Simulation summary

Nb₄W₅ (space group #164) was studied in PET-OMAD-S (machine-learned potential), where its volume equals 16.5 Å³/atom.

Within MACE-MPA-0+D3(BJ) (machine-learned potential), CaGeP₂O₈ (space group #15) is found to have a volume of 11.7 Å³/atom. Experiment gives it a volume of 11.48 Å³/atom (293 K, diffraction).

MgZr4N5 (space group Immm) was studied in r²SCAN, where its volume equals 11.8 Å³/atom.

Within PET-OMat-S (machine-learned potential), Sc3As4 (space group I-43d) is found to have a volume of 19.6 Å³/atom.

Within vdW-DF2, Sn₄Se₅S₃ (space group #6) is found to have a volume of 28.5 Å³/atom.

TaW3S7Te (space group P3m1) was studied in rVV10, where its volume equals 19.8 Å³/atom.

MgSn₃PbSe₅ (space group #8) (+0.5% uniaxial strain parallel to [001]) was studied in PBEsol, where its volume equals 25.8 Å³/atom.

HfNi4Cd (space group F-43m) was studied in HISS+SOC, where its volume equals 13.0 Å³/atom.

SrCaSnPbTe₄ (space group #10) (+2% uniaxial strain parallel to [010]) was studied in r²SCAN, where its volume equals 35.0 Å³/atom.

Cu₃AuS₂ (space group #155) (+1.5% uniaxial strain parallel to [0001]) was studied in r²SCAN, where its volume equals 19.0 Å³/atom.

CaPdGa (space group P21/c) (+1% biaxial strain in the (100) plane) was studied in PBEsol, where its volume equals 20.3 Å³/atom.

ZrTeSe₄ (space group #12) (biaxially strained by +1.5% in the (100) plane) was studied in r2SCAN+D3(BJ), where its volume equals 27.3 Å³/atom.